Calculated properties

## S (space group Pnnm)
r2SCAN+D3(BJ) results
theoretical density: 2.081 g/cc
average nearest-neighbor distance ⟨dNN⟩: 2.049 angstrom
b: 9.103 angstrom
cell parameter along the c axis: 14.56 angstrom
d_min(S–any atom): 2.048 angstrom
measured: density = 2.036 g/cm³ (S12 (orthorhombic)), a = 4.725, b = 9.104, c = 14.532 Å (diffraction, on the paper's own axes)

## TiNb2N3 (space group P-3m1)
GGA-PBEsol results
theoretical density: 7.555 g/cc
average nearest-neighbor distance ⟨dNN⟩: 2.149 angstrom
a: 3.034 angstrom
cell parameter along the c axis: 7.601 angstrom
⟨d⟩ from the Ti site to its 6 NNs: 2.110 angstrom

## Ge2As2Te5 (space group P-3m1), P-3m1 order with 0% unlike pairs
rVV10 results
theoretical density: 6.007 g/cc
average nearest-neighbor distance ⟨dNN⟩: 2.948 angstrom
a: 4.255 angstrom
cell parameter along the c axis: 32.91 angstrom
measured: Ge2As2Te5 (trigonal, P-3m1): density = 6.3 g/cm³ (X-ray density)

## Ca2CuS3 (space group P-6)
GGA-PBE results
theoretical density: 2.401 g/cc
average nearest-neighbor distance ⟨dNN⟩: 2.398 angstrom
a: 6.827 angstrom
cell parameter along the c axis: 4.110 angstrom
mean first-shell distance at the Ca site: 2.802 angstrom

## α-CsPbI3
GGA-PBE results
theoretical density: 4.593 g/cc
average nearest-neighbor distance ⟨dNN⟩: 3.458 angstrom
a: 6.387 angstrom
⟨d⟩ from the I site to its 2 NNs: 3.194 angstrom
measured: a = 6.289 Å (cubic perovskite)

## TiSiO4 (space group Cmmm)
GGA-PBEsol results
theoretical density: 4.249 g/cc
average nearest-neighbor distance ⟨dNN⟩: 1.826 angstrom
a: 6.239 angstrom
b: 6.294 angstrom
cell parameter along the c axis: 2.785 angstrom
⟨d⟩ from the Ti site to its 6 NNs: 1.939 angstrom

## SrMg2 (space group P63/mmc)
DFT-LDA results
theoretical density: 2.595 g/cc
average nearest-neighbor distance ⟨dNN⟩: 3.270 angstrom
a: 6.341 angstrom
cell parameter along the c axis: 10.01 angstrom
⟨d⟩ from the Sr site to its 16 NNs: 3.718 angstrom
measured: a = 6.43, c = 10.47 Å (C14 (MgZn2 type))

## ScAlO3 (space group R32)
GGA-PBE results
theoretical density: 3.852 g/cc
average nearest-neighbor distance ⟨dNN⟩: 1.972 angstrom
a: 5.111 angstrom
cell parameter along the c axis: 13.71 angstrom
⟨d⟩ from the Sc site to its 6 NNs: 2.127 angstrom
measured: ScAlO3 (perovskite, Pnma): density = 4.28 g/cm³